Calculated properties

Task: estimate the SevenNet-0 (machine-learned potential) result for fluorite-type CuAl2 (space group Fm-3m).
Answer: polycrystalline longitudinal elastic wave velocity v<sub>l</sub> 6.010 km s⁻¹, transverse sound velocity v<sub>t</sub> of the polycrystalline aggregate 2.766 km s⁻¹ and Θ<sub>D</sub> (elastic) 368.3 K
In the lab, CuAl2 (I4/mcm) shows a Debye temperature of 402 K (single crystal, from elastic constants, pulse-echo-overlap elastic constants at 4.2 K).

Task: estimate the DFT-LDA result for hcp aluminum (started as hcp) (remark: doubtful: it includes the strain energy of another functional's geometry).
Answer: ΔE vs. FCC 37.05 meV atom⁻¹

Task: estimate the GGA-PBEsol result for La2VMoN4 (space group P-6m2) (+2% biaxial strain in the (0001) plane).
Answer: volume per atom 12.4 Å^3/atom

Task: estimate the PET-OMat-S (machine-learned potential) result for ordered HgS<sub>0.5</sub>Se<sub>0.5</sub> (space group No. 156).
Answer: bulk modulus B<sub>0</sub> 45 GPa